DFT results

[HISS] fluorite calcium fluoride, uniaxially strained by -2% along [110]: calculated electronic band gap = 10.63 eV; vs experiment: unstrained CaF2 (Fm-3m): optical gap 11.11 eV (single crystal, synchrotron normal-incidence reflectance)
[HSEsol] rhombohedral AgAl₄ (space group R3̄m), ε = +2% along [112̄0], all other strain components zero: calculated electronic band gap = 0.00 eV
[B3PW91] tetragonal PbSbO₂I (space group I4mm): calculated electronic band gap = 2.52 eV; vs experiment: PbSbO2I (alloy, I4/mmm): band gap 2.48 eV (UV/Vis diffuse reflectance)
[r²SCAN+rVV10] Mo3Te2SSe3 (space group Cm): calculated electronic band gap = 0.91 eV
[HSE06 hybrid DFT] Ba2SrMn2O8 (space group R-3m), +1.5% biaxial strain in the (0001) plane: calculated electronic band gap = 3.40 eV
[HSE06+D3(BJ)] triclinic Si₃GeTe₄I₄ (space group P1), (010) biaxial strain, ε = -2.25%: calculated electronic band gap = 1.26 eV
[HSE06 hybrid DFT] sphalerite zinc selenide, +1.12% shear deformation between [110] and [001]: calculated electronic band gap = 2.40 eV; vs experiment: unstrained ZnSe (zincblende, F-43m): band gap 2.7 eV (298 K)
[HISS] TlCu3SeS (space group C2/m): calculated electronic band gap = 1.22 eV
[DSH] monoclinic ZrPt₂S₅Se (space group Cm): calculated electronic band gap = 1.16 eV
[DSH] Al2SnS (space group I-42d): calculated electronic band gap = 1.47 eV
[DFT (PBEsol)] triclinic Ga₆N₂SbAs₃ (space group P1): calculated electronic band gap = 0.00 eV
[HSE06 hybrid DFT] rhombohedral LaLuS₂ (space group R3̄m): calculated electronic band gap = 0.00 eV
[HSE06+D3] 3R-tungsten disulfide, +2.25% shear deformation between [112̄0] and [0001]: calculated electronic band gap = 1.72 eV; vs experiment: unstrained WS2 (3R, R3m): optical gap 2.07 eV
[optB88-vdW] Mo2Si3C5 (space group R3m), -0.5% uniaxial strain along [0001]: calculated electronic band gap = 0.00 eV
[TPSSh] orthorhombic SrHfO₃ (strontium hafnate) (space group Cmcm), (001) biaxial strain, ε = -1%: calculated electronic band gap = 4.90 eV; vs experiment: unstrained SrHfO3 (cubic perovskite, Pm-3m): band gap 6.1 eV
[DFT (PBEsol)] Ca2YSe3 (space group C2/m): calculated electronic band gap = 0.00 eV
[HSE06 hybrid DFT] rhombohedral SrAu₄P₂ (space group R3̄m): calculated electronic band gap = 0.00 eV
[OFR2] triclinic W₂NbMo (space group P1̄): calculated electronic band gap = 0.00 eV
[r²SCAN+rVV10] tetragonal ordered SrGa₁.₅Al₂.₅ (space group P4̄m2): calculated electronic band gap = 0.00 eV
[r2SCAN meta-GGA] triclinic SnO₂ (tin dioxide) (space group P1): calculated electronic band gap = 2.89 eV; vs experiment: SnO2 (P42/mnm): band gap 3.6 eV (0 K)
[HSE06 hybrid DFT] B1 indium antimonide: calculated electronic band gap = 0.00 eV; vs experiment: InSb (sphalerite, F-43m): band gap 0.18 eV (at Γ)
[HSE06 hybrid DFT] rhombohedral Ti₂Pt₂SnSi (space group R3m): calculated electronic band gap = 1.37 eV
[HISS] monoclinic Sr₃Al₂As₄ (space group C2/c): calculated electronic band gap = 2.06 eV
[DFT (PBEsol)] tetragonal TiSiC₂ (space group P4̄m2), ε = +2.4% along [100], all other strain components zero: calculated electronic band gap = 0.43 eV
[N12-SX] monoclinic RuPSe (space group P2₁/c): calculated electronic band gap = 0.90 eV
[HSE06 hybrid DFT] tetragonal Cu₂CdCl₄ (space group P4̄2m), cell parameters taken from Cu₂ZnCl₄: calculated electronic band gap = 2.61 eV
[DD-RSH-CAM] cubic Cs₃TaS₄ (space group I4̄3m): calculated electronic band gap = 4.95 eV
[HSE06 hybrid DFT] cubic LaAu₄Sb (space group F4̄3m): calculated electronic band gap = 0.00 eV
[r²SCANh] orthorhombic SnS (tin monosulfide) (space group Cmc2₁), (001) biaxial strain, ε = -4.5%: calculated electronic band gap = 1.48 eV; vs experiment: unstrained SnS (α, herzenbergite): band gap 1.1 eV (bulk)
[DFT (PBEsol)] monoclinic MoP₄ (molybdenum tetraphosphide) (space group C2/m): calculated electronic band gap = 0.00 eV
[r²SCAN+SOC] CdHfO3 (space group R-3), +2.4% biaxial strain in the (10-10) plane, other dimensions held: calculated electronic band gap = 3.22 eV
[HSE06 hybrid DFT] LaPt4Al3 (space group R-3m), +2.25% biaxial strain in the (11-20) plane: calculated electronic band gap = 0.00 eV